Simulation summary

- Rh (space group Fm-3m): PET-OMAD-S (machine-learned potential) G<sub>VRH</sub> 177.8 GPa, VRH-averaged elastic modulus E 438.9 GPa, elastic constant C<sub>11</sub> 472.7 GPa, elastic constant C<sub>12</sub> 176.0 GPa, elastic constant C<sub>44</sub> 200.7 GPa, largest normal-mode wavenumber at the simulation cell's Brillouin-zone center 225.4 cm-1 [experimental value: shear modulus 147 GPa (fcc, 298 K, annealed), Young's modulus 379 GPa (fcc, 293 K), C11 413 GPa (single crystal), C12 193.5 GPa (single crystal, 300 K), C44 184 GPa (fcc, 300 K)]
- tetragonal WNb (space group No. 129), m/n superlattice, m = 2, n = 2: DFT (PBEsol) density 13.96 g/cc, mean nearest-neighbor separation 2.759 Å, unit-cell parameter a 3.197 Å, unit-cell edge length c 6.445 Å, average bond length from Nb to its 8 closest atoms 2.793 Å, average bond length from W to its 8 closest atoms 2.759 Å
- KF (space group Fm-3m): DFT (PBEsol) unit-cell parameter a 5.293 Å, density 2.603 g/cc, mean nearest-neighbor separation 2.646 Å, average bond length from K to its 6 closest atoms 2.646 Å [experimental value: a = 5.35 Å (experimental value quoted from Bührer), density 2.48 g/cm³ (cubic, 298 K)]
- defect chalcopyrite Ga<sub>2</sub>ZnS<sub>4</sub>: DFT (PBEsol) mean atomic volume 20.4 Å^3/atom
- trigonal AlGaN<sub>2</sub> (space group No. 156), (0001) plane strained biaxially by +2.4%, remaining dimensions unchanged: RPBE electron effective mass m* 0.20 mₑ
- cubic Ca<sub>3</sub>SrF<sub>8</sub> (space group No. 221): PET-OMAD-S (machine-learned potential) bulk modulus B 83 GPa
- trigonal NbTaC (space group No. 156): DFT (r2SCAN) elastic constant C<sub>13</sub> 135.1 GPa, elastic constant C<sub>33</sub> 488.8 GPa, elastic constant C<sub>44</sub> 111.6 GPa, directionally averaged bare plasma frequency 3.372 eV, basal-plane Drude plasma energy ħω_p 3.243 eV, bare c-axis plasma frequency ω<sub>p</sub>,c 3.616 eV
- tetragonal Ga<sub>2</sub>CuIr (space group No. 123): DFT (r2SCAN) computed energy gap 0.00 eV
- B2 RuSc, +1% (001) biaxial strain: DFT (PBEsol) mean atomic volume 16.1 Å^3/atom [experimental value: unstrained RuSc (Pm-3m): volume 16.43 Å³/atom (diffraction)]
- cubic RuNbSi (space group No. 216): DFT (PBEsol) (remark: without LO-TO splitting) maximum zone-center phonon frequency (no LO-TO splitting) 268 cm-1
- Si2GeSn (space group Fmm2), -0.5% uniaxial strain along [010]: DFT (PBEsol) aggregate shear-wave velocity V<sub>S</sub> 2.811 km/s, Θ<sub>D</sub> (elastic) 318.5 K
- 2H-CuScO2 (space group P63/mmc): DFT (PBEsol) (remark: without LO-TO splitting) maximum zone-center phonon frequency (no LO-TO splitting) 740 cm-1
- c-BP, -0.75% (110) biaxial strain: HSE06@PBE computed direct band gap 4.239 eV [experimental value: BP (F-43m): smallest direct gap 4.25 eV (film, photo- and electroreflectance)]
- cubic BaF<sub>2</sub>, P = 2.5 GPa: DFT (PBEsol) (remark: doubtful) orientationally averaged effective hole mass (harmonic average) 3.393 mₑ
- hexagonal YLaO<sub>3</sub> (space group No. 187): DFT (PBEsol) computed energy gap 1.75 eV
- orthorhombic Ru<sub>2</sub>Ti (space group No. 65): DFT (PBEsol) lowest optical phonon frequency at Γ (imaginary shown as negative) 105.8 cm-1